Calculated properties

In4N3As in P3m1 | PBEsol (remark: without LO-TO splitting) | maximum zone-center phonon frequency (no LO-TO splitting) 527 cm^-1
InB4NAs4 in R3m | LDA | cell volume per atom 14 Å³/atom
In4PAsSb2 in R3m, P = 0.5 GPa | r2SCAN | lowest zone-center optical phonon frequency (negative if imaginary) 29.48 cm^-1
monoclinic WO3 in P21/c, +3% uniaxial strain along [010] | HSE06 (remark: doubtful: the cells may differ in a second way, such as a distortion that only some of them made, so their differences needn't come from the stated change) | calculated min. direct gap 2.814 eV | E(ε) − E(0) -1.189 meV per atom | uniaxial stress (tension positive) 1.380 GPa [experiment: unstrained WO3 (P21/c): smallest direct gap 3.5 eV (direct optical gap, photoelectrochemical)]
IrSbAs in P2_1/c | r2SCAN | G_VRH 97.86 GPa | Hill Young's modulus EH 241.3 GPa | Poisson's ratio νH in the Hill approximation 0.233 | longitudinal wave speed cL in a polycrystal 5.101 km/s | transverse sound velocity vt of the polycrystalline aggregate 3.010 km/s
LaScOTe2 in P4/nmm | MACE-MPA-0 (machine-learned potential) | G_VRH 26.64 GPa | Hill Young's modulus EH 67.99 GPa | highest Γ-point phonon frequency of the simulation cell 483.6 cm^-1 | Poisson's ratio νH in the Hill approximation 0.276 | longitudinal wave speed cL in a polycrystal 3.845 km/s | transverse sound velocity vt of the polycrystalline aggregate 2.139 km/s
Ba2SnS3 in C2/c | r2SCAN | ΔHf -1.8 eV atom⁻¹
Hf10PbSi in C2/m | HSE06 | calculated band-gap energy 0.0 eV
GaAl6As7 in I-4m2 | mTASK | hole conductivity effective mass (directional harmonic mean) 0.301 m_0
V6AlGa in Pm-3 | OFR2 (remark: doubtful: it includes the strain energy of another functional's geometry) | ΔHf -0.2 eV atom⁻¹
SnSiC in Cm, at the lattice parameters of GeSiC | PBEsol | calculated band-gap energy 0.0 eV
Rb2Li2CaZnSe4 in C222, strained +3.38% in shear between [010] and [001] | r2SCAN | average nearest-neighbor distance 2.757 Å | smallest first-neighbour distance of selenium 2.497 Å | d_max from Se to its first coordination shell 2.780 Å
Hf2NbPt in Fm-3m | PBEsol | stiffness matrix element C44 66.80 GPa | unscreened plasma energy averaged over polarisation directions 4.571 eV | ρ0λ averaged over transport directions 9.793 10⁻¹⁶ Ω m² | Poisson's ratio νH in the Hill approximation 0.322 | longitudinal wave speed cL in a polycrystal 4.209 km/s | transverse sound velocity vt of the polycrystalline aggregate 2.156 km/s
ZrNbAlGa3 in R3m | PBEsol | mean density of states in a window of roughly ±0.4 eV centred on EF 0.365 states/eV per atom | G_VRH 81.95 GPa | Hill Young's modulus EH 204.9 GPa | highest Γ-point phonon frequency of the simulation cell 423.4 cm^-1 | ΔH_mix relative to ZrNbAl4 (F-43m) and ZrNbGa4 (F-43m) -25.31 meV per atom | Poisson's ratio νH in the Hill approximation 0.250
ilmenite-type NaNbO3, ε_biax = +1% in the (0001) plane | r2SCAN | calculated min. direct gap 4.515 eV [experiment: unstrained NaNbO3 (Pbcm): smallest direct gap 4.45 eV (295 K, spectroscopic ellipsometry)]
AlAs in P4_2/mnm, -2.4% strain applied along the [110] axis | LDA | E(ε) − E(0) 2.931 meV per atom | uniaxial stress (tension positive) -1.596 GPa
Li2PdO2 in Immm | B3PW91 | calculated min. direct gap 3.973 eV
In4GaAs5 in Imm2, -3% strain applied along the [100] axis | r2SCAN | E(ε) − E(0) 6.753 meV per atom | uniaxial stress (tension positive) -2.678 GPa
PbSe2 in Pa-3, ε_biax = -1.2% in the (111) plane | HSE06 | lattice parameter a 7.222 Å | crystallographic density Dx 6.443 g/cm3 | average nearest-neighbor distance 2.595 Å | smallest first-neighbour distance of selenium 2.353 Å | d_max from Se to its first coordination shell 2.356 Å | relative change in the (111) interplanar spacing 1.708 %
Ga4PAs2Sb in I-4 | GFN1-xTB (tight binding) (remark: without LO-TO splitting) | maximum zone-center phonon frequency (no LO-TO splitting) 292 cm^-1
RbKSe6 in C2/m | PBEsol | mean density of states in a window of roughly ±0.2 eV centred on EF 0.801 states/eV per atom
ScInC in R-3m, on the lattice of ScInO | r2SCAN | ρ × λ parallel to the c axis 22.19 10⁻¹⁶ Ω m²
NbRuNiAl in I-4m2, P = 4 GPa | PET-OMat-S (machine-learned potential) | cell volume per atom 14 Å³/atom
MgYZn2Pb in I-4m2 | HSE06 (remark: without LO-TO splitting) | maximum zone-center phonon frequency (no LO-TO splitting) 255 cm^-1
SiF4 in I-43m, P = 6 GPa | LDA | calculated min. direct gap 8.373 eV
BaSrI4 in R-3m | HSE06 | cell volume per atom 45 Å³/atom
Mo5Pt in Cmmm, on the lattice of V5Pt | r2SCAN | mean density of states in a window of roughly ±0.2 eV centred on EF 0.917 states/eV per atom | unscreened plasma energy averaged over polarisation directions 5.734 eV | ρ0λ averaged over transport directions 7.241 10⁻¹⁶ Ω m²
CaMgBiI in R-3m | LDA | hole conductivity effective mass (directional harmonic mean) 0.301 m_0
Ba4P2S in Cmce | r2SCAN | hole conductivity effective mass (directional harmonic mean) 0.630 m_0 | highest Γ-point phonon frequency of the simulation cell 291.5 cm^-1
Al5PAs4 in I-4m2 | PET-OMAD-S (machine-learned potential) | lowest zone-center optical phonon frequency (negative if imaginary) 69.89 cm^-1 | average κL at room temperature 39.41 W/(m K) | lattice thermal conductivity κ⊥ (normal to c) at room temperature 45.14 W/(m K) | isotopically pure lattice thermal conductivity κ_pure at room temperature, averaged over x, y and z 39.41 W/(m K)
In2BiSbS6 in Pmn2_1, ε_biax = +0.75% in the (100) plane | PBEsol | cell volume per atom 24 Å³/atom
TiTaPdAl3 in Amm2 | MACE-MPA-0 (machine-learned potential) (remark: without LO-TO splitting) | maximum zone-center phonon frequency (no LO-TO splitting) 294 cm^-1